Computed values

1. alpha-Ce3Al: BLYP unit-cell edge length a 6.928 Å, cell parameter along the c axis 5.446 Å [experiment: a = 7.04, c = 5.45 Å (hexagonal)]
2. L21 Ni2NbSn: HSE06+D3 unit-cell edge length a 6.043 Å [experiment: a = 6.156 Å (diffraction)]
3. γ-CuBr: r2SCAN+D3 unit-cell edge length a 5.617 Å [experiment: a = 5.691 Å (sphalerite, 298 K)]
4. cadmoindite (CdIn2S4): PBE0 unit-cell edge length a 10.899 Å [experiment: a = 10.82 Å]
5. bixbyite Sc2O3: HSE unit-cell edge length a 9.820 Å [experiment: a = 9.81 Å (body-centred cubic)]
6. ZrSe3 [P21/m]: vdW-DF-cx unit-cell edge length a 5.376 Å, lattice constant b 3.725 Å, cell parameter along the c axis 9.380 Å, β angle 97.26 ° [experiment: a = 5.411, b = 3.749, c = 9.44 Å (on the paper's own axes)]
7. CuSCN [Pbca]: BLYP unit-cell edge length a 6.926 Å, lattice constant b 11.149 Å, cell parameter along the c axis 7.494 Å [experiment: a = 6.662, b = 10.994, c = 7.224 Å (diffraction, on the paper's own axes)]
8. HfRh [Pm-3m]: GGA-PBE unit-cell edge length a 3.274 Å [experiment: a = 3.227 Å (CsCl type, X-ray diffraction)]
9. B2 YIr: SCAN unit-cell edge length a 3.397 Å [experiment: a = 3.4 Å]
10. ZrGeTe4 [Cmc21]: revTPSS unit-cell edge length a 3.972 Å, lattice constant b 16.173 Å, cell parameter along the c axis 11.012 Å [experiment: a = 3.979, b = 15.93, c = 10.996 Å (150 K, diffraction, on the paper's own axes)]
11. Co3Al2Si3O12 [Ia-3d]: LAK unit-cell edge length a 11.506 Å [experiment: a = 11.459 Å (diffraction)]
12. rock salt LaP: r²SCAN unit-cell edge length a 6.075 Å [experiment: a = 6.02 Å (cubic)]
13. zinc-blende BeSe [F-43m]: revPBE unit-cell edge length a 5.214 Å [experiment: a = 5.11 Å (zincblende)]
14. rock salt InTe: HSEsol unit-cell edge length a 6.148 Å [experiment: a = 6.154 Å]
15. Ti2GaN [P63/mmc]: r²SCAN unit-cell edge length a 2.998 Å, cell parameter along the c axis 13.253 Å [experiment: a = 3 Å]
16. paraelectric CsH2PO4: r²SCAN unit-cell edge length a 4.914 Å, lattice constant b 6.282 Å, cell parameter along the c axis 7.935 Å, β angle 108.64 ° [experiment: a = 7.899, b = 6.325, c = 4.89 Å (200 K, experimental value quoted from Frazer et al., on the paper's own axes)]
17. LaV2Al20 [Fd-3m]: RPBE unit-cell edge length a 14.693 Å [experiment: a = 14.623 Å (293 K, diffraction)]
18. orthorhombic VIr: PBE+D3 unit-cell edge length a 5.763 Å, lattice constant b 6.681 Å, cell parameter along the c axis 2.783 Å [experiment: a = 5.791, b = 6.756, c = 2.796 Å (diffraction, on the paper's own axes)]
19. Ba2YCu4O8 [Cmmm]: revTPSS unit-cell edge length a 3.873 Å, lattice constant b 26.751 Å, cell parameter along the c axis 3.839 Å [experiment: a = 3.871, b = 27.231, c = 3.84 Å (295 K, diffraction, on the paper's own axes)]
20. ceria (CeO2) [Fm-3m]: r2SCAN+rVV10 unit-cell edge length a 5.422 Å [experiment: a = 5.411 Å (fluorite, powder, after six TPR/OSC redox cycles, XRD)]
21. Cu2MnIn [Fm-3m]: r2SCANh unit-cell edge length a 6.199 Å [experiment: a = 6.206 Å (L21, 298 K)]
22. strontiofluorite (SrF2): HSEsol unit-cell edge length a 5.737 Å [experiment: a = 5.8 Å]
23. Cr2N [P-31m]: r2SCAN0 unit-cell edge length a 5.015 Å, cell parameter along the c axis 4.666 Å [experiment: a = 4.76, c = 4.438 Å (hexagonal)]
24. Pb7O4(BO3)Br3 [C2/c]: optB88-vdW unit-cell edge length a 16.394 Å, lattice constant b 9.017 Å, cell parameter along the c axis 21.491 Å, β angle 97.18 °